Simulation summary

r2SCAN and r2SCAN+rVV10 gives orthorhombic BiHSe2O6 (#36) a highest linear electro-optical (Pockels) coefficient of 4.75 pm/V, a largest product of the cubed refractive index and the Pockels coefficient of 23.9 pm/V and a largest n³r divided by the dielectric constant along the field of 5.13 pm/V.

DFT (r2SCAN) predicts that trigonal AlLaTeO6 (#163) (for T = 300 K) has an upper cut-off frequency enclosing 50% of the integrated spectral thermal conductivity κ(ω) of 69 1/cm and an upper cut-off frequency enclosing 90% of the integrated spectral thermal conductivity κ(ω) of 206 1/cm.

DFT (r2SCAN) gives orthorhombic MgO (#72) (remark: without LO-TO splitting) an ω_max(Γ) of 682 1/cm. Measurements on MgO (rocksalt, Fm-3m) find a highest zone-centre phonon of 396 cm⁻¹ (single crystal, 300 K, infrared spectroscopic ellipsometry).

DFT (r2SCAN) gives orthorhombic CrY4OS6 (#31) a magnetization M of 0.0 μB/atom.

DFT (r2SCAN) predicts that 51R-SiC (#160) (remark: without LO-TO splitting) has an ω_max(Γ) of 970 1/cm. In experiments on SiC (3-layer polytype, F-43m), the highest zone-centre phonon is 795 cm⁻¹ (Raman).

DFT (r2SCAN) predicts that trigonal ZnSiTeO6 (#163) (for T = 300 K) has an upper cut-off frequency enclosing 50% of the integrated spectral thermal conductivity κ(ω) of 79 1/cm and an upper cut-off frequency enclosing 90% of the integrated spectral thermal conductivity κ(ω) of 303 1/cm.

DFT (r2SCAN) gives orthorhombic Zr6O11 (#25) a position of the strongest Raman peak of 629 1/cm, an integrated intensity of the strongest Raman line as a percentage of the total of 19, a Raman scattering efficiency of the most intense mode of 1100 ×10⁻⁹ per cm per sr, a combined scattering efficiency of all Raman-active modes of 5900 ×10⁻⁹ per cm per sr and a Tr(ε∞)/3 of 6.63.

r2SCAN+rVV10 gives triclinic Bi2AgF12 (#2) a Δa/a (%) per 1% ΔV/V of 0.50, a percent change in lattice parameter b per 1% change in volume of 0.30 and a percent c-axis strain at 1% volumetric strain of 0.26.

r2SCAN+SOC predicts that positive charge carriers (holes) in monoclinic SnBiBS4 (#4) has a Seebeck coefficient S at T = 300 K and doping concentration 1e+18 cm⁻³ of 574 μV/K, a Seebeck coefficient S at T = 300 K and doping concentration 1e+19 cm⁻³ of 376 μV/K, a Seebeck coefficient S at T = 300 K and doping concentration 1e+20 cm⁻³ of 183 μV/K and a Seebeck coefficient S at T = 300 K and doping concentration 1e+21 cm⁻³ of 37 μV/K.

hybrid DFT (HSE06) predicts that electron carriers in monoclinic TmO2H2Cl (#11) has a Seebeck coefficient S at T = 600 K and doping concentration 1e+18 cm⁻³ of -586 μV/K, a Seebeck coefficient S at T = 600 K and doping concentration 1e+19 cm⁻³ of -389 μV/K, a Seebeck coefficient S at T = 600 K and doping concentration 1e+20 cm⁻³ of -201 μV/K and a Seebeck coefficient S at T = 600 K and doping concentration 1e+21 cm⁻³ of -73 μV/K.

r2SCAN+SOC predicts that electron carriers in rhombohedral KAsF6 (#148) has a Seebeck coefficient S at T = 600 K and doping concentration 1e+18 cm⁻³ of -571 μV/K, a Seebeck coefficient S at T = 600 K and doping concentration 1e+19 cm⁻³ of -374 μV/K, a Seebeck coefficient S at T = 600 K and doping concentration 1e+20 cm⁻³ of -187 μV/K and a Seebeck coefficient S at T = 600 K and doping concentration 1e+21 cm⁻³ of -56 μV/K.

r2SCAN+U gives Ba4LaMn3O12 (R-3m) (remark: without LO-TO splitting) an ω_max(Γ) of 742 1/cm.

r2SCAN+U and HSE06 gives cobaltomenite (CoSeO3·2H2O) a high-frequency dielectric constant of 2.93, an ε0 − ε∞ of 3.38, a refractive index of 1.71, a birefringence δ of 0.089, a normal-incidence reflectance below the band gap of 0.069 and an electronic polarizability volume of 10.0 Å³ per formula unit. Measurements on it find a refractive index of 1.728 (cobaltomenite, at 589 nm, single value for biaxial crystal).

HSE06+SOC gives electron carriers in monoclinic Ti2ZrPb3O9 (#8) a Seebeck coefficient S at T = 300 K and doping concentration 1e+18 cm⁻³ of -554 μV/K, a Seebeck coefficient S at T = 300 K and doping concentration 1e+19 cm⁻³ of -366 μV/K, a Seebeck coefficient S at T = 300 K and doping concentration 1e+20 cm⁻³ of -210 μV/K and a Seebeck coefficient S at T = 300 K and doping concentration 1e+21 cm⁻³ of -63 μV/K.

r2SCAN+U predicts that MgFeIrO6 (P-31c) (at 600 K) has a third-order anharmonic force in classically sampled thermal configurations as a percent of the harmonic force of 24, a % of heat-carrying phonon scattering from 4ph processes of 8 and a Wigner coherence term as a percentage of total κL of 16.

DFT (r2SCAN) gives huntite-type NdAl3B4O12 a refractive index for light polarized perpendicular to the c axis of 1.793 and a refractive index for light polarized along the c axis of 1.718. As measured, it has a refractive index of 1.79 (huntite, in the basal plane) and a refractive index of 1.72 (huntite, along c).